First-principles data

Formula & Symmetry & System & Theory & Remark & Result & experiment \\
\hline
L12 FePd3 & Pm-3m & - & LDA & - & density of states within about 0.4 eV of the Fermi level 1.098 states/eV per atom; spin polarisation near the Fermi level -44.23 %; largest spin moment on one atom 3.247 μB & ordered moment = 2.73 μB (Cu3Au type, for Fe, 300 K, neutron diffraction and magnetization) \\
AlAg2Mg & Fm-3m & Au_Ag, 1/16 substitution & PBEsol & - & density of states within about 0.4 eV of the Fermi level 0.242 states/eV per atom & - \\
PtTe & R-3m & neutral Pt vacancy, 28-atom cell & PBE & - & density of states within about 0.4 eV of the Fermi level 0.458 states/eV per atom & - \\
W & Im-3m & - & SCAN & - & density of states within about 0.4 eV of the Fermi level 0.431 states/eV per atom; Drude plasma energy (mean over directions) 8.078 eV; resistivity times mean free path, ρλ (mean over directions) 8.031 10⁻¹⁶ Ω m² & plasma energy = 6.4 eV; W (Im-3m): product of resistivity and mean free path = 10.1 10⁻¹⁶ Ω m² (film, by Fuchs' model, Fuchs-Sondheimer fit of resistivity against thickness) \\
Hf3Nb5N8 & Pmm2 & neutral N vacancy (site 1 of 4), 32-atom cell & PBEsol & - & density of states within about 0.4 eV of the Fermi level 0.336 states/eV per atom & - \\
WMoN2 & P3m1 & - & PBE & - & density of states within about 0.4 eV of the Fermi level 0.392 states/eV per atom & - \\
Al7CoTi4 & Pmmm & - & PBEsol & not the ground state & density of states within about 0.4 eV of the Fermi level 0.676 states/eV per atom; spin polarisation near the Fermi level -8.44 %; largest spin moment on one atom 0.929 μB & - \\
PtSSe & P3m1 & Cl_Se (site 3 of 4), 1/12 substitution & r2SCAN+rVV10 & doubtful: the average over energy may be far from the value at the Fermi level itself, and can even change the other way & density of states within about 0.4 eV of the Fermi level 0.192 states/eV per atom & - \\
Nb2CAl & R-3m & Ga substituting for Al, 14.3% Ga & r²SCAN & - & density of states within about 0.4 eV of the Fermi level 0.515 states/eV per atom & - \\
AgW3 & Pm-3m & neutral H_i, 32-atom supercell & PBEsol & - & density of states within about 0.4 eV of the Fermi level 0.540 states/eV per atom & - \\
cubic Laves phase CuBe2 & - & Ni_Cu, 1/8 substitution & PBE & - & density of states within about 0.4 eV of the Fermi level 0.184 states/eV per atom & - \\
Al8C3Si3 & P1 & neutral C vacancy (site 3 of 3), 28-atom cell & PW91 & - & density of states within about 0.4 eV of the Fermi level 0.262 states/eV per atom & - \\
FeLaO3 & R-3c & Cd_La, x_Cd = 12.5% & PBEsol & - & density of states within about 0.4 eV of the Fermi level 0.510 states/eV per atom; spin polarisation near the Fermi level -62.32 %; net spin moment of the cell 23.57 μB; largest spin moment on one atom 2.693 μB & - \\
Ti3Hf2N5 & I4/mmm & neutral V_N (next to 5 Hf and 1 Ti), 50-atom supercell & r2SCAN+D3(BJ)-ATM & - & density of states within about 0.4 eV of the Fermi level 0.392 states/eV per atom & - \\
Mo2Nb2SSe7 & P3m1 & - & GFN1-xTB (tight binding) & - & density of states within about 0.4 eV of the Fermi level 0.519 states/eV per atom & - \\
Cu2AgPd & P4/mmm & - & PBEsol & - & density of states within about 0.4 eV of the Fermi level 0.316 states/eV per atom & - \\
GaInNAs & P3m1 & - & LAK & - & density of states within about 0.4 eV of the Fermi level 0.084 states/eV per atom & - \\
TiTaNbC3 & P3m1 & neutral Ti vacancy, 24-atom cell & revPBE & - & density of states within about 0.4 eV of the Fermi level 0.272 states/eV per atom & - \\
Ti2WHfO8 & Cmm2 & Mo_Ti (site 2 of 2), 1/4 substitution & PBE & - & density of states within about 0.4 eV of the Fermi level 0.372 states/eV per atom; spin polarisation near the Fermi level 15.54 % & - \\
CoNiB2 & Amm2 & C substituting for B (next to 2 B), 12.5% C & PBE & doubtful: the average over energy may be far from the value at the Fermi level itself, and can even change the other way & density of states within about 0.4 eV of the Fermi level 0.476 states/eV per atom & - \\
NbMoS4 & Pmma & - & GFN1-xTB (tight binding) & - & density of states within about 0.4 eV of the Fermi level 0.578 states/eV per atom; highest zone-centre vibration of the computed cell 369.1 cm⁻¹ & - \\
ZrSiO & P4/nmm & neutral V_Zr, 24-atom supercell & optB88-vdW & - & density of states within about 0.4 eV of the Fermi level 0.174 states/eV per atom & - \\
CaN2 & I4/mmm & P_N, 1/16 substitution & r²SCAN & - & density of states within about 0.4 eV of the Fermi level 0.442 states/eV per atom & - \\
Cu2LaGe2 & I4/mmm & neutral H_i, 25-atom supercell & PBE & - & density of states within about 0.4 eV of the Fermi level 0.255 states/eV per atom & - \\